Calculations on Ba<sub>2</sub>F<sub>2</sub>BrI in P4mm, No. 99 with r2SCAN+rVV10 yield a calculated maximum gap around the Fermi energy of 4.796 eV and a calculated highest occupied to lowest unoccupied eigenvalue gap of 4.796 eV.
Calculations on WMoSiGe<sub>3</sub> in Cm, No. 8 with r2SCAN+SOC yield a density of states within about 0.2 eV of the Fermi energy of 0.140 states/eV per atom.
With DFT (r2SCAN), we obtain for a nanosheet of MnC2O6 in #148 (1-layer-thick film) a magnetic moment per atom of 0.3 μ_B/atom.
Calculations on B<sub>i</sub><sup>0</sup> in Ba<sub>7</sub>Bi<sub>3</sub>O<sub>2</sub> in I4/mmm, No. 139 (24 atoms per supercell, pure elements as reference) with MS1 (remark: doubtful: it includes the strain energy of another functional's geometry) yield an energy of formation of 2.0 eV.
Calculations on BaCuSi in P4/nmm, No. 129 with DFT-PBEsol yield a density of states within about 0.4 eV of the Fermi energy of 0.560 states/eV per atom.
Calculations on Ag<sub>2</sub>CrGaF<sub>8</sub> in Cmmm, No. 65 with DFT-PBEsol yield an incompressibility of 56 GPa.
With DFT (r2SCAN), we obtain for V<sub>Rb</sub><sup>0</sup> in Cs<sub>2</sub>RbGaF<sub>6</sub> in Fm-3m, No. 225 (40 atoms per supercell, pure elements as reference) an energy of formation of 6.8 eV.
With SCAN+rVV10, we obtain for vanadium at the tungsten position (site 1 of 2) in Ca<sub>3</sub>WO<sub>6</sub> (tricalcium tungstate) in R-3, No. 148 (1 in every 4 substituted) a calculated maximum gap around the Fermi energy of 2.635 eV and a calculated highest occupied to lowest unoccupied eigenvalue gap of 0.000 eV. In experiments on undoped Ca3WO6 (P21/c), the band gap is 3.6 eV (powder, diffuse reflectance).
Calculations on a (11-20) slab of CsRbO in R3m, No. 160 (thickness t = 6.2 Å) with hybrid DFT (HSE06) yield a calculated lowest direct bandgap of 1.529 eV.
Calculations on a (11-20) slab of Co<sub>5</sub>Cu<sub>2</sub> in R-3m, No. 166 (thickness t = 3.7 Å) with DFT-PBEsol yield a density of states within about 0.2 eV of the Fermi energy of 1.091 states/eV per atom, a spin polarization near E<sub>F</sub> of -67.39 % and a largest atomic spin magnetic moment of 1.891 Bohr magnetons.
Calculations on V<sub>Rh</sub><sup>0</sup> in YRuRh<sub>2</sub>C in P4/mmm, No. 123 (supercell size: 30 atoms) with hybrid DFT (HSE06) yield a density of states within about 0.4 eV of the Fermi energy of 0.354 states/eV per atom.
With DFT (r2SCAN), we obtain for Bi<sub>Mo</sub><sup>0</sup> (5-fold site) in CuBiMo<sub>2</sub>O<sub>8</sub> in P1, No. 1 (supercell size: 36 atoms) a largest atomic spin magnetic moment of 0.640 Bohr magnetons.